PBEsol+DMFT run on Rh7Ni2 (space group P-31m) finished: calculated band gap = 0.00 eV
HSE06 run on In2CoNiSb2 (space group #160), (11-20) facet, film thickness 4.3 Å finished: calculated band gap = 0.00 eV
HISS run on La5Ag4Sn (space group #123), (101) facet, film thickness 14.6 Å finished: calculated band gap = 0.00 eV
GW (G₀W₀@HSE06) run on CsKI2O6 (space group #6) finished: calculated band gap = 5.11 eV
HLE16 run on ZrBr2 (space group #148), (10-11) facet, film thickness 14.5 Å (remark: doubtful: the cells may differ in a second way, such as a distortion that only some of them made, so their differences needn't come from the stated change) finished: calculated band gap = 0.45 eV
HSE06 run on V2Ir3Al (space group #123) finished: calculated band gap = 0.00 eV
HISS run on NaO (space group #194), (11-20) facet, film thickness 5.5 Å finished: calculated band gap = 3.68 eV
LDA run on Cd4SeTe3 (space group Amm2) finished: calculated band gap = 0.29 eV
r2SCAN run on Ba2AgCu (space group #11), (010) facet, film thickness 9.3 Å finished: calculated band gap = 0.00 eV
PBEsol run on La3NOS2 (space group C2/m) finished: calculated band gap = 1.82 eV
TM run on Bi2Te3 (space group Pnma), sheet, 1 layer finished: calculated band gap = 1.19 eV [measured: Bi2Te3 (rhombohedral tetradymite, R-3m): band gap = 0.14 eV (film, 10 layers, 300 K, ARPES)]
PBEsol+DMFT run on YSc2Ni3 (space group #123), (110) facet, film thickness 4.5 Å finished: calculated band gap = 0.00 eV
HSE06 run on Hf4C2AsS (space group #187), (11-20) facet, film thickness 6.7 Å finished: calculated band gap = 0.00 eV
HSE06 run on MgZrPdCu (space group #216) finished: calculated band gap = 0.00 eV
HSEsol run on CdHgS2 (space group R-3m) finished: calculated band gap = 1.54 eV
B3LYP run on Mg4HfZrTi2O12 (space group #146) finished: calculated band gap = 5.34 eV